Calculated properties

cesium zirconium selenide (Cs2Zr10Se15) (P321, No. 150) was studied in r2SCAN meta-GGA, where its magnetic moment per atom equals 0.00 μB/atom. Within HSE06 hybrid DFT, yttrium aluminum nitride (YAl3N4) (Pmc2_1, No. 26) is found to have a theoretical minimum vertical gap between the valence and conduction bands of 3.91 eV and a theoretical band gap including spin-orbit coupling of 3.79 eV. Within r2SCAN meta-GGA, lithium barium aluminum nitride (LiBaAl3N4) (I4_1/a, No. 88) is found to have a shear modulus of 98 GPa and a Young's modulus of 237 GPa. Within r2SCAN meta-GGA, Mg4Ta6GeC8 (P2/m, No. 10) is found to have a magnetic moment per atom of 0.00 μB/atom. Within rev-vdW-DF2, As2S9 (I2_13, No. 199) is found to have a theoretical Eg of 2.53 eV. RbPSeS2 (Immm, No. 71) was studied in r2SCAN+rVV10, where its V/N equals 27.6 Å³ per atom. hafnium tantalum selenide (HfTaSe4) (P2/m, No. 10) was studied in r2SCAN+rVV10, where its magnetic moment per atom equals 0.00 μB/atom. HgHf2Zr2N3 (P63/mmc) was studied in r2SCAN meta-GGA, where its shear modulus equals 93 GPa and its Young's modulus equals 240 GPa. calcium bismuth oxide (CaBi2O6) (P4_2/mnm, No. 136) was studied in r2SCAN+rVV10, where its heat of formation equals -1.51 eV per atom. Within HSE06 hybrid DFT, Ga2AlSe2S2 (P-3m1, No. 164) is found to have a theoretical minimum vertical gap between the valence and conduction bands of 2.58 eV. Within r2SCAN+rVV10, cadmium tin arsenide (CdSnAs2) (P-4m2, No. 115) (face: (0 0 1)) is found to have a weighted surface energy of the Wulff shape of 0.65 J/m², a largest {hkl} Wulff area fraction of 27 %, a flatness of the equilibrium crystal shape of 1.12, an elongation of the Wulff shape of 1, an equilibrium morphology sphericity of 0.96 and a formation energy E_f of 5 nm NPs of -0.015 eV per atom. Within HSE06 hybrid DFT, PbSiO4 (I4_1/amd, No. 141) is found to have a theoretical Eg of 2.00 eV. Within r2SCAN meta-GGA, ScTi5N3 (Pmn21) is found to have a shear modulus of 125 GPa and a Young's modulus of 311 GPa. The (012) surface of Y2Pd intermetallic (Pnma, No. 62) was studied in DFT (PBEsol), where its work function equals 3.16 eV. The (001) surface of Ni2Pd4Pt3 intermetallic (I4/mmm, No. 139) was studied in r2SCAN meta-GGA, where its surface energy equals 1.73 J/m². Within r2SCAN meta-GGA, silver copper oxide (AgCu3O4) (Pmmm, No. 47) (remark: the magnetic order is undecided) is found to have a magnetic moment per atom of 0.00 μB/atom. Within r2SCAN meta-GGA, the (101) surface of rubidium hafnium nitride (RbHf2N3) (I4/mmm, No. 139) (remark: may be polar) is found to have a surface energy of 1.49 J/m². The (111) surface of manganese gallium oxide (MnGaO3) (Ibca, No. 73) was studied in r2SCAN meta-GGA, where its surface energy equals 0.97 J/m². Within an optimally tuned hybrid (PBE-based), chalcopyrite LiGaTe2 (I-42d, No. 122) is found to have a tuned short-range exact-exchange admixture of 35.0 % and a spread of the WF selected for tuning of 2.88 Å². Within r2SCANh, lead titanium oxide (PbTi2O5) (Pmmn, No. 59) is found to have a magnetic moment per atom of 0.00 μB/atom. Within r2SCAN+rVV10, francium zinc oxide (Fr2ZnO2) (I4/mmm, No. 139) is found to have a heat of formation of -1.38 eV per atom. Within DFT (PBEsol), ordered inverse spinel Mg2TiO4(001) surface (remark: may be polar) is found to have a surface energy of 1.80 J/m². 2H-NbTe2 was studied in r2SCAN+rVV10, where its V/N equals 27.4 Å³ per atom. When NbTe2 (C2/m) is measured, the volume is 26.20 Å³/atom (diffraction). Within r2SCAN meta-GGA, Fe7Pd3 (P4/mmm) is found to have a maximum on-site magnetic moment of 3.22 μB, a magnetization of 1.93 T, a magnitude of the spin polarization at the Fermi level of 69 % and an energy of the lowest non-ferromagnetic order relative to the ferromagnetic state of 4 meV per magnetic atom.